We ran BEEF-vdW on TaIrAuNi [I-4m2, no. 119] and found that its volume is 15.2 Å³/atom.
When LaSbS₂F₂ [Pmn2₁, no. 31] is calculated with r2SCAN+D3(BJ), the minimum optical phonon frequency ω_min at the Γ point (imaginary modes negative) is -79.25 cm-1.
We ran DFT-HSE06 on NbW₅Ta₂ [I4/mmm, no. 139] (remark: without LO-TO splitting) and found that its ω_max(Γ) is 254 cm-1.
When Mg₂AgInSe₄ [I-42m, no. 121] is calculated with DFT-r2SCAN, the minimum optical phonon frequency ω_min at the Γ point (imaginary modes negative) is 46.50 cm-1, the Tr(κL)/3 at room temperature is 2.457 W/(m·K), the in-plane (⊥ c) lattice thermal conductivity at room temperature is 2.570 W/(m·K), the c-axis κ_lat at room temperature is 2.230 W/(m·K) and the mean phonon thermal conductivity κph at room temperature, excluding phonon-isotope scattering is 2.489 W/(m·K).
We ran mBEEF on Mg3Pt3Ge [R-3m] and found that its volume is 16.7 Å³/atom.
When ordered Mg₀.₂₅Hg₀.₂₅Zn₀.₅Se [P-4m2, no. 115] (-4.5% (001) biaxial strain) is calculated with DFT-HSE06, the out-of-plane strain ε⊥ for the (001) orientation is 5.436 %.
We ran DFT-r2SCAN on Mg₄SnSe₂Te₃ [R3m, no. 160] and found that its calculated Eg (direct) is 1.518 eV.
When TiSi₃C₄ [Pmm2, no. 25] is calculated with DFT (LDA) (remark: doubtful), the electron effective mass is 0.49 mₑ.
When titanium monofluoride [R-3m, no. 166] (at p = 1.5 GPa) is calculated with HSE06+D3(BJ), the calculated band gap is 0.00 eV.
We ran rVV10 on HfSeTe [P3m1, no. 156] and found that its volume is 28.7 Å³/atom.
We ran r2SCAN+D3(BJ)-ATM on AgPN₂ [I-42d, no. 122] and found that its ΔHf is -0.21 eV per atom.
We ran EAM (force field) on Pt₂Pd₃ [I4/mmm, no. 139] (+1.5% (110) biaxial strain) and found that its minimum optical phonon frequency ω_min at the Γ point (imaginary modes negative) is 56.34 cm-1.
We ran DFT-HSE06 on ScRhAg₂ [I4/mmm, no. 139] and found that its calculated band gap is 0.00 eV.
When NiCuIn₄ [P4/mmm, no. 123] is calculated with DFT-r2SCAN, the ΔHf is -0.13 eV per atom.
We ran DFT-r2SCAN on BaCaAgAu₂ [I-4m2, no. 119] and found that its D(E) averaged from about 0.2 eV below to about 0.2 eV above EF is 0.454 states/eV per atom, its isotropically averaged Drude plasma energy is 4.095 eV, its ħω_p,ab is 3.526 eV, its intraband plasma frequency ωp (E ∥ c) is 5.044 eV, its ⟨ρλ⟩ (orientational average) is 20.39 10⁻¹⁶ Ω m² and its (ρλ)_ab is 26.22 10⁻¹⁶ Ω m².
Experiment gives CrSi2 (P6422) at ambient pressure a volume of 12.02 Å³/atom (diffraction). When C40 chromium disilicide [P6₂22, no. 180] (at p = 15 GPa) is calculated with DFT-r2SCAN, the volume is 10.9 Å³/atom.
We ran vdW-DF-C09 on RuAl₂ [Fm-3m, no. 225] and found that its minimum optical phonon frequency ω_min at the Γ point (imaginary modes negative) is 263.9 cm-1.
We ran optB88-vdW on SrLiBi [P-6m2, no. 187] (remark: without LO-TO splitting) and found that its ω_max(Γ) is 363 cm-1.
When Zr₃Cu₂ [I4/mmm, no. 139] (at p = 4 GPa) is calculated with HSEsol, the volume is 17.5 Å³/atom.
When Ir₂PdIn₂Ga [I4mm, no. 107] is calculated with SCAN, the D(E) averaged from about 0.4 eV below to about 0.4 eV above EF is 0.234 states/eV per atom.
We ran r2SCAN+D3(BJ) on B₂S₂Te₉ [C2, no. 5] and found that its calculated band gap is 0.00 eV.
Experimentally, MgIn2S4 (spinel, Fd-3m) has a density of 4.132 g/cm³ (X-ray density). We ran DFT-r2SCAN on magnesium indium sulfide [P-42m, no. 111] and found that its a is 5.573 Å, its c-axis length is 5.707 Å, its density is 3.581 g/cm³, its nearest-neighbor distance averaged over all atoms is 2.462 Å and its average nearest-neighbor distance around In (CN = 4) is 2.479 Å.
When CaRu2P2 [I4/mmm] (on the lattice of YbRu2P2) is calculated with DFT-r2SCAN, the calculated band gap is 0.00 eV.
Measurements on KTa0.50Nb0.50O3 (alloy) find a static permittivity of 290 (at 12.5 GHz, 350 nm film on R-plane sapphire, resonant cavity). We ran DFT-r2SCAN on K2TaNbO6 [Imm2] (+2% biaxial strain in the (010) plane) and found that its static dielectric constant ε0 is 33.7.
When YOs [P6₃/mmc, no. 194] is calculated with optB88-vdW, the volume is 23.5 Å³/atom.
In experiments on CuInS2 (tetragonal, I-42d) at ambient pressure, the band gap is 1.5 eV (direct). We ran vdW-DF on roquesite (copper indium sulfide) (at p = 1.5 GPa) and found that its calculated Eg (direct) is 0.447 eV.
We ran DFT-HSE06 on RbBrF [I4/mmm, no. 139] and found that its calculated band gap is 3.66 eV.
When Rh₇Ga [Fm-3m, no. 225] (keeping the Co₇Ga lattice) is calculated with DFT-r2SCAN, the nearest-neighbor distance averaged over all atoms is 2.510 Å and the Rh-site bond length averaged over the 12 nearest neighbours is 2.510 Å.
As measured, InN (F-43m) has a band gap of 0.61 eV (zincblende, direct). We ran DFT-HSE06 on indium(III) nitride [F-43m, no. 216] and found that its calculated Eg (direct) is 0.563 eV.
When SrIrGe2 [R-3m] is calculated with optB86b-vdW+U, the volume is 21.2 Å³/atom.
We ran rVV10 on LiScNiSn [F-43m, no. 216] and found that its ΔHf is -0.57 eV per atom.
We ran HISS+SOC on RuPtAgAl₃ [Amm2, no. 38] and found that its volume is 14.6 Å³/atom.